First-principles data

* Cr1 Cu1 F6 (R-3): r2SCAN+U magnetization M 0.12 Bohr magnetons per atom
* Cs1 O24 W8 (P-4m2): r²SCAN heat of formation -2.30 eV/atom
* sodium ferrate(V) (Na3FeO4) (Pmn21): r2SCAN+U mean atomic volume 14.3 Å³/atom
* PbS2 (I4/mcm): r2SCAN+rVV10 magnetization M 0.00 Bohr magnetons per atom
* lithium metaborate (LiBO2) (Cc): evGW0 computed bandgap energy 12.10 eV; vs measured: LiBO2 (P21/c): optical gap 7.56 eV (vacuum-UV transmission cutoff)
* Ag2 F6 Ni1 (C2/m): r2SCAN+U (remark: the magnetic order is undecided) magnetization M 0.00 Bohr magnetons per atom
* Cu1 La2 O6 Ti1 (P21/c): r²SCAN mass density 6.55 g/cm3, crystal binding energy relative to isolated atoms 6.43 eV/atom
* LiAlS2 (Pmc21), gap: HSE06, wavelength: 589, thickness: 500: an independent-particle absorption spectrum (r2SCAN+rVV10, shifted to HSE06's gap) νd 27.5
* I1 La4 Pb2 (I-42d): PBE magnetization M 0.00 Bohr magnetons per atom
* Ca1 Ni5 Sn2 (I4/mcm): r2SCAN+rVV10 heat of formation -0.02 eV/atom
* Ni1 Te4 Ti2 (C2/m): PBE mass density 6.86 g/cm3, decomposition energy ΔEd (compound minus competing phases) 54 meV/atom, crystal binding energy relative to isolated atoms 4.13 eV/atom, density of states at the Fermi level 0.53 per eV per atom
* Cr2 Na1 O4 (P21/m): r2SCAN+rVV10 bulk modulus 97 GPa
* Cs1 K1 P2 Pt1 (Cmcm): r²SCAN mass density 4.99 g/cm3, decomposition energy ΔEd (compound minus competing phases) -12 meV/atom, crystal binding energy relative to isolated atoms 3.49 eV/atom
* Al1 K2 Li3 Se4 (C222): PBE heat of formation -1.25 eV/atom
* Co1 Ga1 Mn2 (P4/mmm): PBE maximum local magnetic moment 3.01 μB, saturation magnetic polarisation Js 1.75 T, absolute DOS spin polarization at EF 9 %, E(lowest non-FM order) − E(FM) 60 meV per magnetic atom; vs measured: Co1 Ga1 Mn2 (F-43m): saturation moment per atom 0.5125 μB (polycrystal, 5 K, SQUID VSM magnetisation)
* BaCu2Se2 (I4/mmm): r²SCAN heat of formation -1.02 eV/atom